| crystal | space group | case | method | remark | result | experiment |
|---|---|---|---|---|---|---|
| AlCa3N3 | Cmcm | - | HSE06 hybrid DFT | - | calculated smallest direct gap 1.311 eV | - |
| HgCuCs4As2 | C2/m | - | r2SCAN meta-GGA | - | density 5.372 g/cm³; mean distance to the nearest neighbour 3.075 Å; lattice constant a 8.242 Å; lattice constant b 11.28 Å; lattice constant c 6.291 Å; β of the conventional cell 91.25 ° | - |
| Mn3Se4 | P63/m | spin-restricted | SCAN | - | density of states within about 0.4 eV of the Fermi level 0.830 states/eV per atom | - |
| Mn2AlB2 MAB phase | Cmmm | +2.4% biaxial strain in the (100) plane, other dimensions held | DFT-LDA | - | density of states within about 0.2 eV of the Fermi level 0.567 states/eV per atom; spin polarisation near the Fermi level 41.72 %; largest spin moment on one atom 0.565 μB | unstrained Mn2AlB2 (Cmmm): ordered moment 0.71 μB (for Mn, 1.6 K, neutron powder diffraction) |
| Sr4PBr5 | C2/m | - | DFT (PBEsol) | - | lowest optical phonon at the zone centre (negative if imaginary) 28.94 cm⁻¹ | - |
| C8H6O4 | P-1 | at 1 GPa | r2SCAN+D3(BJ) | - | lattice constant a 6.493 Å; lattice constant b 6.940 Å; lattice constant c 7.920 Å; density 1.761 g/cm³; mean distance to the nearest neighbour 1.171 Å; shortest distance from C to its first shell of neighbours 1.076 Å | - |
| VS2 | R-3m | - | PBEsol+DMFT | not the ground state | largest lasting moment of a d shell in the paramagnet 0.388 μB; largest instantaneous moment of a d shell 1.824 μB; mass enhancement of the quasiparticles 1.382 | - |
| Cu2Pt2Zr3Hf5 | Cm | at 4.5 GPa | r2SCAN meta-GGA | - | calculated band gap 0.0 eV | - |
| Xe | P63/mmc | - | DFT-LDA | - | shear modulus (Hill average) 3.44 GPa; Young's modulus (Hill average) 8.83 GPa; energy relative to the fcc structure -0.04 meV/atom; Poisson's ratio (Hill average) 0.283 | - |
| AlCuSSe | Cc | P1 ordering, 67% unlike pairs | HSE06 hybrid DFT | - | calculated band gap 2.7 eV | - |
| Ag3Fe2NiIr | Cm | - | DFT (PBEsol) | - | density of states within about 0.2 eV of the Fermi level 0.847 states/eV per atom; spin polarisation near the Fermi level -43.56 %; largest spin moment on one atom 2.834 μB | - |
| Bi2GaIn | Amm2 | - | MACE-MPA-0 (machine-learned potential) | - | transverse speed of sound in a polycrystal 1.319 km/s; elastic Debye temperature 133.9 K | - |
| NbTaNa2O6 | R3 | - | DFT (PBEsol) | - | mean electron effective mass 0.65 electron masses | - |
| SnMnCl6 | P312 | - | WC | not the ground state | formation energy -0.9 eV per atom | - |
| Ge2AlTaO6 | R-3 | - | rev-vdW-DF2 | - | hole mass (harmonic mean over directions) 0.630 m_e | - |
| VKCsF2Br4 | I-4m2 | at the lattice parameters of CsRbVF2Br4 | MS2 | - | largest spin moment on one atom 0.948 μB | - |